compound; symmetry; theory; result; expt.
C5H5ClIN; P21/m; r2SCAN+D3(BJ); mean atomic volume 14.0 Å³ per atom; volume = 14.63 Å³/atom (295 K, diffraction)
CuLaSe; P4/nmm; DFT-PBEsol; heat of formation -0.71 eV per atom; -